When PbCd2ZnSe4 [Cm] is calculated with HSE06, the lattice constant a is 15.50 Å, the lattice constant b is 4.296 Å, the lattice constant c is 8.149 Å, the density is 5.781 g/cm³, the mean distance to the nearest neighbour is 2.593 Å and the β of the conventional cell is 120.6 °. When a neutral scandium-on-yttrium antisite defect in trigonal ScYSe2 [P-3m1] (36-atom simulation cell) is calculated with r²SCAN, the mean outward shift of the defect site's first shell of neighbours is -0.062 Å and the largest shift of a host atom is 0.063 Å. When a neutral lanthanum monovacancy in orthorhombic AuLaBaTe3 [Cmcm] (36-atom host supercell, chemical potentials taken from the elemental phases) is calculated with PBEsol, the formation energy is 5.83 eV. When a tetragonal AgMg2BaSi(100) slab [I4mm] (9.1 Å thin film) is calculated with HSEsol (remark: doubtful: it includes the strain energy of another functional's geometry), the surface energy is 0.86 J/m2. When a neutral Te vacancy in La5Ge2Te [Fmmm] (32-atom cell, from the pure elements) is calculated with BEEF-vdW (remark: doubtful: it includes the strain energy of another functional's geometry), the formation energy is 3.89 eV. We ran HSE06 on the neutral copper self-interstitial in trigonal Al3Cu2NiZr3 [P31m] (27-atom simulation cell) and found that its density of states within about 0.4 eV of the Fermi level is 0.382 states/eV per atom. We ran HSE06 on orthorhombic Al2Ag3Au8 [Cmmm] and found that its calculated band gap is 0.00 eV. When a tetragonal ZnCr4V5(101) slab [P4/mmm] (5.7 Å thin film) is calculated with MACE-MPA-0 (machine-learned potential), the surface energy is 2.82 J/m2. When a cubic PbSe2(110) slab [Pa-3] (5.1 Å thin film) is calculated with SevenNet-l3i5 (machine-learned potential), the surface energy is 0.16 J/m2. When a substitutional ruthenium impurity at the platinum site in 1T-PtTe2 (on 1 of 9 sublattice sites) is calculated with r²SCAN-L, the density of states within about 0.4 eV of the Fermi level is 0.337 states/eV per atom. When a substitutional indium impurity at the tantalum site in M'-TaYO4 (on 1 of 4 sublattice sites) is calculated with HSE06, the calculated widest gap near the Fermi level is 3.697 eV, the calculated gap between filled and empty levels is 1.872 eV, the net spin moment of the cell is 2 μB and the largest spin moment on one atom is 0.668 μB. As measured, undoped TaYO4 (P2/c) has a band gap of 5.1 eV (powder, absorption edge and luminescence excitation). We ran WC on the (010) surface of Ga2Ti2O7 [P21/c] (9.8 Å film) and found that its ionization potential is 7.09 eV. We ran r²SCANh on wurtzite-stannite Cu2MgSiS4 and found that its calculated widest gap near the Fermi level is 2.974 eV and its calculated gap between filled and empty levels is 2.974 eV. Measurements on it find an optical gap of 3.2 eV (at an unstated temperature, by diffuse reflectance). When tetragonal Cu8Ni [I4/mmm] is calculated with r²SCAN+rVV10, the formation energy is 0.01 eV/atom. When Pd3Bi [Pmma] is calculated with r²SCAN+D3(BJ), the density of states within about 0.4 eV of the Fermi level is 0.473 states/eV per atom. We ran LDA on a substitutional gallium impurity at the tin site (site 2 of 2) in rhombohedral MgGeSn2O6 [R3] (on 1 of 8 sublattice sites) and found that its net spin moment of the cell is 0.998 μB and its largest spin moment on one atom is 0.208 μB.